First-principles data

Q: What does GGA-PBEsol give for FeSi (iron monosilicide) [F4̄3m]?
A: The cell volume per atom is 16.6 Å3/atom.

Q: What does DFT-LDA give for ZrSnSe₄ [P3̄m1] (on the lattice of ZrSnS4) (remark: without LO-TO splitting)?
A: The highest-frequency Γ mode without LO–TO splitting is 282 cm-1.

Q: What does MACE-MPA-0 (machine-learned potential) give for C₂SiN₄ [Cc]?
A: The formation energy is 0.19 eV/atom.

Task: estimate the MACE-MPA-0 (machine-learned potential) result for CrMoN₂ [P3̄m1].
Answer: compression modulus 376 GPa

Task: estimate the MS2 result for Sc₂GaAlO₆ [R3].
Answer: cell volume per atom 10.4 Å3/atom

Q: What does SevenNet-l3i5 (machine-learned potential) give for Cd₂SSe [P3m1] (+2.25% biaxial strain in the (0001) plane, other dimensions held)?
A: The strain energy per atom is 9.458 meV per atom and the direction-averaged in-plane stress σip (positive for tension) is 2.292 GPa.

Task: estimate the MACE-MPA-0 (machine-learned potential) result for 4H-germanium [P6₃/mmc] (started as P63/mmc).
Answer: Voigt–Reuss–Hill shear modulus 45.04 GPa, E_VRH 112.9 GPa, elastic modulus C11 138.1 GPa, elastic modulus C12 50.01 GPa, elastic modulus C13 37.13 GPa and elastic modulus C33 160.4 GPa
As measured, Ge (Fd-3m) has a shear modulus of 54.6 GPa and a Young's modulus of 141 GPa (orientation average).

Q: What does DFT-LDA give for LaMnAg₂ [P4/mmm]?
A: The net magnetic moment μ is 1.02 μB per atom.

Task: estimate the r2SCAN meta-GGA result for LaY3O6 [Pm] (remark: doubtful: it includes the strain energy of another functional's geometry).
Answer: formation energy -3.78 eV/atom

Task: estimate the GGA-PBE result for TiTaMo [Imma].
Answer: electronic DOS in a window of about ±0.2 eV centered on the Fermi energy 0.854 states/eV per atom

Task: estimate the GGA-PBE result for TaNbW₂ [C2/m] (C2/m order with 67% unlike pairs).
Answer: crystallographic density Dx 15.66 g/cm³, avg. NN distance rNN 2.778 angstrom, lattice constant a 5.623 angstrom, unit-cell parameter b 9.172 angstrom, lattice parameter c 5.592 angstrom and interaxial angle β in the conventional cell 109.4 degrees

Q: What does DFT-LDA give for ZrTiGeSi₃ [C2] (-2% biaxial strain in the (001) plane)?
A: The cell volume per atom is 14.6 Å3/atom.

Q: What does r2SCAN meta-GGA give for EuSrO₂ [P2/m]?
A: The electronic DOS in a window of about ±0.4 eV centered on the Fermi energy is 0.434 states/eV per atom, the spin polarization near EF is 81.05 % and the largest single-site spin moment (m_max) is 6.662 μ_B.

Task: estimate the r2SCAN meta-GGA result for Hf₂Zr₃O₁₀ [I4/mmm].
Answer: calculated band-gap energy 3.96 eV

Task: estimate the SevenNet-l3i5 (machine-learned potential) result for AgIn₃ [I4/mmm].
Answer: formation energy 0.05 eV/atom

Q: What does GGA-PBEsol give for LaPrCl₆ [P6̄]?
A: The largest single-site spin moment (m_max) is 1.914 μ_B.

Task: estimate the GGA-PBEsol result for CdSn₄S₅ [I4/mmm] (+1.5% biaxial strain in the (001) plane).
Answer: cell volume per atom 23.7 Å3/atom

Q: What does GGA-PBEsol give for InGa₂Al₃N₆ [Cm]?
A: The N-site bond length averaged over the 4 nearest neighbours is 1.959 angstrom.

Q: What does GGA-PBE give for Al₂NP [P3m1] (+1.2% biaxial strain in the (0001) plane)?
A: The cell volume per atom is 15.7 Å3/atom.

Task: estimate the GGA-PBEsol result for CsInCl₃ [P6₃/mmc].
Answer: electronic DOS in a window of about ±0.2 eV centered on the Fermi energy 0.807 states/eV per atom

Q: What does PET-MAD-S 1.6 (machine-learned potential) give for HgZn3Te4 [P3m1] (+3% biaxial strain in the (11-20) plane, other dimensions held)?
A: The strain energy per atom is 17.19 meV per atom and the direction-averaged in-plane stress σip (positive for tension) is 2.826 GPa.

Q: What does PBE+D3(BJ) give for In₂GaSe₃ [C2/m]?
A: The cell volume per atom is 24.8 Å3/atom.

Task: estimate the PET-OMAD-S (machine-learned potential) result for LiMg14SbO16 [P4/mmm] (-0.75% biaxial strain in the (110) plane).
Answer: strain energy per atom 1.149 meV per atom and direction-averaged in-plane stress σip (positive for tension) -2.527 GPa

Q: What does r2SCAN meta-GGA give for ZrTiS₃Se [P3m1] (+2% uniaxial strain along [11-20]) (remark: doubtful: the gap is so narrow that the bands may be crossed or inverted)?
A: The calculated band-gap energy is 0.14 eV.

Q: What does MACE-MPA-0 (machine-learned potential) give for Na₂SnCSiO₇ [P2₁/m]?
A: The cell volume per atom is 13.9 Å3/atom.

Q: What does PBEsol+D3(BJ) give for Ga₂AlPAs₂ [I4̄m2]?
A: The cell volume per atom is 21.6 Å3/atom.

Q: What does GGA-PBEsol give for HfTi₃Nb₂N₆ [P3m1] (at 6 GPa)?
A: The cell volume per atom is 9.9 Å3/atom.

Q: What does SevenNet-0 (machine-learned potential) give for InAu₃O₂ [R3̄m] (remark: doubtful: it relaxed to a cell whose proportions differ from the given one's by over 8%; without LO-TO splitting)?
A: The highest-frequency Γ mode without LO–TO splitting is 477 cm-1.

Task: estimate the revPBE+D3(BJ) result for In₄SeS₃ [P3m1].
Answer: CBM effective mass 0.13 mₑ

Task: estimate the r2SCAN meta-GGA result for α-trigermanium tetranitride (+2% biaxial strain in the (0001) plane).
Answer: CBM effective mass 0.24 mₑ

Task: estimate the LDA (VWN) result for cubic perovskite lead metastannate [Pm3̄m] (+2% uniaxial strain along [001]).
Answer: calculated band-gap energy 1.12 eV
Experiment gives unstrained PbSnO3 (Fd-3m) a band gap of 2.8 eV (powder, UV-vis diffuse reflectance).

Task: estimate the GGA-PBEsol result for BaCaH₄ [Pmn2₁] (on the lattice of SrCaH4).
Answer: avg. NN distance rNN 2.300 angstrom and Ba-site bond length averaged over the 9 nearest neighbours 2.567 angstrom